Simulation summary

C₄H₁₅B₁₁Br₆Si [P1̄, No. 2] by PBEsol+D3 (remark: doubtful) → hole eff. mass (directional harmonic avg.) 2.637 m0
Ti4C5 [I4/m] by r2SCAN → V/N 11.2 Å^3/atom
AsW [Pnma, No. 62] by r2SCAN → theoretical density 13.16 g cm⁻³, average nearest-neighbour interatomic distance 2.552 Å, unit cell dimension a 6.112 Å, b-axis lattice constant 3.396 Å, lattice parameter c 6.292 Å, ⟨d⟩ from the As site to its 8 NNs 2.700 Å
Heusler Co₂FeGe [Fm3̄m, No. 225] by PBEsol → Debye temperature from elastic constants 417.3 K
CeFeGa2 [Cmcm] by PBEsol → density of electronic states g(E) within roughly 0.2 eV on either side of the Fermi level 1.104 states/eV per atom
Br₃FH₂Sc₂ [P3m1, No. 156], under +6.75% shear between [112̄0] and [0001] by BEEF-vdW → strain energy 0.779 meV atom⁻¹, τ 0.176 GPa
zirconium trisulfide [P2₁/m, No. 11] by r2SCAN+rVV10 → electron band mass 0.74 m0
LaLu₂O₄ [Cmcm, No. 63] by PBEsol → V/N 13.8 Å^3/atom
strontium zinc oxide [R3̄m, No. 166] by DSH → computed energy band gap 5.29 eV [measured: SrZnO2 (Pnma): band gap = 3.95 eV (nanostructure, optical absorption edge)]
alpha-gallium oxide [R3̄c, No. 167], (101̄0) biaxial strain, ε = -1.2% by r2SCAN → V/N 9.6 Å^3/atom [measured: unstrained Ga2O3 (C2/m): volume = 10.44 Å³/atom (273 K, diffraction)]
Ga4Al4Se7S [P3m1] by PET-MAD-S 1.6+D3(BJ) (machine-learned potential) → bulk modulus B 35 GPa
Ni5Al6 [Immm], +2% biaxial strain in the (001) plane by PET-OMat-S (machine-learned potential) → strain energy 8.236 meV atom⁻¹, mean biaxial stress (tension positive) 4.922 GPa
AgAlCuNi [Pmmm, No. 47], (001) biaxial strain, ε = +3% by r2SCAN → largest Ni–ligand distance in the first coordination shell 2.725 Å, lattice strain perpendicular to the (001) planes -3.602 %
ordered AlZrTe₀.₅Se₀.₅ [P4mm, No. 99], (110) biaxial strain, ε = +2% by OFR2 → density of electronic states g(E) within roughly 0.2 eV on either side of the Fermi level 0.678 states/eV per atom, strain energy 4.244 meV atom⁻¹, mean biaxial stress (tension positive) 1.613 GPa
GeLuZn [P6₃/mmc, No. 194] by PBEsol → formation energy -0.58 eV/atom
Co₃InMn₂ [P3̄m1, No. 164] by PBEsol+DMFT → computed energy band gap 0.00 eV